Crystal & Space group & Case & Functional & Remark & Result & expt. \\
\hline
orthorhombic As4CdMg & F222 & 1 + 1 superlattice & r2SCAN meta-GGA & - & electron effective mass 0.17 m_e & - \\
infinite-layer SrCuO2 & P4/mmm & +2.4% uniaxial strain along [110] & r2SCAN meta-GGA & - & lattice constant a 3.941 Å; lattice constant c 3.433 Å; density 5.705 g/cm³; mean distance to the nearest neighbour 2.131 Å; shortest distance from O to its first shell of neighbours 1.971 Å; longest distance from O to its first shell of neighbours 1.971 Å & unstrained SrCuO2 (Cmcm): density 5.32 g/cm³ (single crystal, X-ray density); unstrained SrCuO2 (P4/mmm): a = 3.926, c = 3.432 Å (powder) \\
Mo5Pt & Cmmm & on the lattice of V5Pt & BEEF-vdW & - & density of states within about 0.2 eV of the Fermi level 0.973 states/eV per atom & - \\
Ca2ZnAs2 & Cmc21 & - & r2SCAN meta-GGA & - & mean electronic relative permittivity 9.187; long-wavelength refractive index (mean over directions) 3.031 & - \\
TiGeN2O & Cc & - & SevenNet-0 (machine-learned potential) & without LO-TO splitting & highest zone-center phonon 832 cm-1 & - \\
hexagonal Ga3Ni2Sr & P6/mmm & - & r2SCAN meta-GGA & - & density of states within about 0.2 eV of the Fermi level 0.681 states/eV per atom; Drude plasma energy (mean over directions) 5.222 eV; Drude plasma energy (in the basal plane) 4.868 eV; Drude plasma energy (along c) 5.865 eV; resistivity times mean free path, ρλ (mean over directions) 10.03 10⁻¹⁶ Ω m²; resistivity times mean free path, ρλ (in the basal plane) 10.67 10⁻¹⁶ Ω m² & - \\
tetragonal BaOPbSb2Sr2 & I4mm & - & v2-sregTM & - & hole mass (harmonic mean over directions) 0.278 m_e & - \\
MgCd3STe3 & P3m1 & - & GGA-PBEsol & doubtful & mean electronic relative permittivity 7.462; long-wavelength refractive index (mean over directions) 2.732 & - \\